Simulation summary

At the r2SCAN+U+rVV10 level, ZnNiSb2O5 in P1 shows a net magnetic moment of 0.00 μB/atom. At the r2SCAN+rVV10 level, tetragonal Pt2 Te5 Y2 in P4₂/m, #84 shows a calculated least direct gap of 0.37 eV. According to r2SCAN meta-GGA, hexagonal Co2 Ga1 Ge1 in P6̄m2, #187 has a formation energy of 0.01 eV/atom. According to r2SCAN meta-GGA, cubic Ge in Ia3̄, #206 has a net magnetic moment of 0.00 μB/atom. At the r2SCAN meta-GGA level, trigonal Be1 Mo1 N4 W1 Zn1 in P3m1, #156 shows a volume of 9.6 Å³/atom. According to PBEsol+DMFT at 600 K, tetragonal Ba3 Nb4 O15 Rh1 in P4/mbm, #127 (double counting: following, bands: pbesol, kelvin: 600) has a magnetic ions' share of the states at the poorer edge of the gap by DMFT, taken as 0 if there is no gap or a wide band sets it of 0.00 %. At the AFQMC on cohesion (with the RPA's size correction) level, trigonal Ge1 In1 O6 Sb1 in P312, #149 shows a cohesive energy by AFQMC of 4.63 eV per atom and a share of the cohesive energy that comes from correlation of 48 %. According to PBEsol+DMFT at 600 K with J = 0.2 eV and a fixed double counting, paramagnetic, triclinic C14 Ca1 S4 Ti2 in P1̄, #2 (j: 0.2, double counting: fixed, bands: pbesol, kelvin: 600) has a paramagnet's gap by DMFT of 0.0 eV, a mass enhancement by DMFT of 1.56, an electronic heat capacity coefficient γ by DMFT, per formula unit of 36.5 mJ/(mol K²), a paramagnet's largest lasting local moment along one axis by DMFT of 0.49 μB and a largest instantaneous local moment along one axis by DMFT of 1.48 μB. According to r2SCAN+rVV10, tetragonal Be3 Hg1 O4 in I4̄2m, #121 has a density of 6.79 g/cm³, an energy above competing phases of 297 meV/atom and a cohesive energy of 5.06 eV/atom. At the r2SCAN+U level, trigonal Cr1 F4 Zn1 in P3, #143 (remark: the magnetic order is undecided) shows a net magnetic moment of 0.17 μB/atom. At the r2SCAN meta-GGA level, orthorhombic Hf1 Nb2 O5 in Immm, #71 shows a calculated band gap of 0.00 eV. According to r2SCAN+U, Li3Mn2(CO3)3F in Cc has a shear modulus of 26 GPa and a Young's modulus of 70 GPa. According to r2SCAN meta-GGA, triclinic Ge1 Nb1 O4 in P1̄, #2 has a formation energy of -2.33 eV/atom. In the lab, FeF3 (Fd-3m) shows a volume of 17.20 Å³/atom (diffraction). According to r2SCAN+U, pyrochlore FeF₃ has a volume of 17.4 Å³/atom. According to GW (G0W0@HSE06), cubic Cs1 Ge1 I6 Sc1 in F4̄3m, #216 has a calculated band gap of 3.32 eV. According to r2SCAN+rVV10, LaSc2NbS6 in P-1 has a volume of 21.4 Å³/atom. At the r2SCAN+rVV10 level, orthorhombic Be1 Sb2 Si2 in F222, #22 shows a density of 4.39 g/cm³, an energy above competing phases of 45 meV/atom and a cohesive energy of 3.78 eV/atom. According to r2SCAN meta-GGA, orthorhombic Fe1 Th1 in Cmcm, #63 has a bulk modulus of 66 GPa. According to r2SCAN+rVV10 fit to orders, Monte Carlo, VSI in C2/m (remark: from a model that lacks a coupling along its rows) has an ordering temperature by the fit to orders of 227 K. According to r2SCAN meta-GGA, monoclinic Cr2 Si1 in C2/m, #12 has a largest atomic moment of 2.07 μB, a magnetisation of 0.00 T, a size of the spin polarisation at Fermi level of 0.00 % and a lead of parallel spins over the best other order of -62 meV per magnetic atom. At the r2SCAN+rVV10 level, ScBi3As4 in Pc shows a density of 7.65 g/cm³, an energy above competing phases of 55 meV/atom, a cohesive energy of 3.39 eV/atom and a states at Fermi level of 0.13 per eV per atom. At the HSE06 hybrid DFT level, cubic Ac1 Ni1 Sb1 in F4̄3m, #216 shows a calculated band gap of 0.69 eV. According to r2SCAN meta-GGA, orthorhombic Ge1 In1 Si1 in Cmcm, #63 has a density of 5.16 g/cm³, a cohesive energy of 3.62 eV/atom and a states at Fermi level of 0.17 per eV per atom. According to r2SCAN meta-GGA, the (123) tetragonal Al1 O4 P1 surface in P4₂/m, #84 has a surface energy of 0.45 J/m2. At the r2SCAN meta-GGA level, orthorhombic Ag2 Al1 Ge3 Sn3 in Imma, #74 shows a net magnetic moment of 0.00 μB/atom. At the HSE06 hybrid DFT level, LiLu(NO3)4 in I-4 shows a calculated band gap of 5.74 eV. At the r2SCAN+rVV10 level, Rb3S2F in P4/mmm shows a formation energy of -1.66 eV/atom. At the HSE06 hybrid DFT level, orthorhombic O2 V1 in Cmcm, #63 shows a largest atomic moment of 1.51 μB, a magnetisation of 0.00 T and a lead of parallel spins over the best other order of -9 meV per magnetic atom. At the r2SCAN meta-GGA level, rhombohedral ordered FeGe₀.₂Si₀.₈ in R3̄m, #166 shows a volume of 10.6 Å³/atom. According to r2SCAN+rVV10, monoclinic F8 Ge1 Ir1 in C2/c, #15 has a calculated least direct gap of 0.83 eV. According to r2SCAN+rVV10, rhombohedral Hf2 N1 P1 Se1 in R3̄m, #166 has a density of 8.79 g/cm³, an energy above competing phases of 44 meV/atom, a cohesive energy of 6.49 eV/atom and a states at Fermi level of 0.09 per eV per atom. According to r2SCAN+U, monoclinic Cd3 Cu2 O5 in C2/c, #15 (remark: the magnetic order is undecided) has a net magnetic moment of 0.20 μB/atom.